Simulation summary

crystal; space group; functional; result; observed
AgInSe2; R3m; r2SCAN+rVV10; "Pugh's ratio B/G 5.98; vl 3.29 km s⁻¹; vt 1.22 km s⁻¹; mean acoustic wave velocity 1.38 km s⁻¹; characteristic Debye temperature Θ 136 K; minimal lattice thermal conductivity (k_min) 0.35 W/(m·K)"; "AgInSe2 (I-42d): mean speed of sound 1.707 km/s (polycrystal); AgInSe2 (chalcopyrite, I-42d): Debye temperature 138 K (single crystal); AgInSe2 (tetragonal chalcopyrite, I-42d): longitudinal speed of sound 3.296 km/s (ceramic, ultrasonic resonance interference), transverse speed of sound 1.515 km/s (ceramic, ultrasonic resonance interference)"
Zr2Rh5Si3; Cmc21; DFT-r2SCAN; "Zr 4d orbital occupancy per atom 3.0; normalized first moment of the occupied Zr 4d projected density of states about EF -2.94 eV; Rh 4d orbital occupancy per atom 8.3; normalized first moment of the occupied Rh 4d projected density of states about EF -3.26 eV; Si 3p orbital occupancy per atom 2.8; normalized first moment of the occupied Si 3p projected density of states about EF -4.32 eV"; -
Ca2Mg3Cu; P63/mmc; DFT-r2SCAN; "spectral width of the hyperbolic regime 0.00 eV; interband ε2 averaged over 800–2500 nm 38"; -
MgZn4(Se2O4)(Se2O5)2(SeO3)2; P1; r2SCAN shifted to the HSE06 gap; "principal refractive index at 589 nm (38° from a) 2.00; refractive index at 40° from [001] at a wavelength of 589 nm 2.04; real part of the refractive index at 589 nm with the electric field 49° off the b axis 2.08"; -